Within DFT (LDA), stannite Cu2HgSiTe4 in I-42m is found to have a volume of 27.3 Å³/atom.
alpha-BeCl2 in Ibam was studied in MACE-MPA-0+D3(BJ) (machine-learned potential), where its volume equals 22.6 Å³/atom. In the lab, it shows a volume of 22.58 Å³/atom (diffraction).